{"compound": "pyrophanite (manganese titanate)", "method": "BEEF-vdW", "formation energy [eV per atom]": -2.50, "lab value": "formation enthalpy = -1360.1 kJ/mol (pyrophanite, 298.15 K)"}
{"compound": "CsCl-type LuPd", "space_group": "Pm-3m", "method": "r2SCAN+D3", "formation energy [eV per atom]": -0.94}
{"compound": "hexagonal In3Lu5", "space_group": "P63/mcm, hexagonal", "method": "vdW-DF3-opt2", "formation energy [eV per atom]": -0.34}
{"compound": "cubic NiSc", "space_group": "Pm-3m, cubic", "method": "AM05", "formation energy [eV per atom]": -0.48, "lab value": "formation enthalpy = -89.4 kJ/mol (powder, direct synthesis calorimetry)"}
{"compound": "CaB6", "space_group": "Pm-3m", "method": "HSEsol", "formation energy [eV per atom]": -0.42, "lab value": "formation enthalpy = -28.6 kcal/mol (298 K)"}
{"compound": "Ag3CuS2", "space_group": "I41/amd", "method": "OFR2", "formation energy [eV per atom]": -0.08}
{"compound": "orthorhombic NiLa", "space_group": "Cmcm, orthorhombic", "method": "PBE0", "formation energy [eV per atom]": -0.30, "lab value": "formation enthalpy = -49.6 kJ/mol (CrB type)"}
{"compound": "orthorhombic Cu2CsI3", "space_group": "Cmcm, orthorhombic", "method": "vdW-DF2", "formation energy [eV per atom]": -0.70}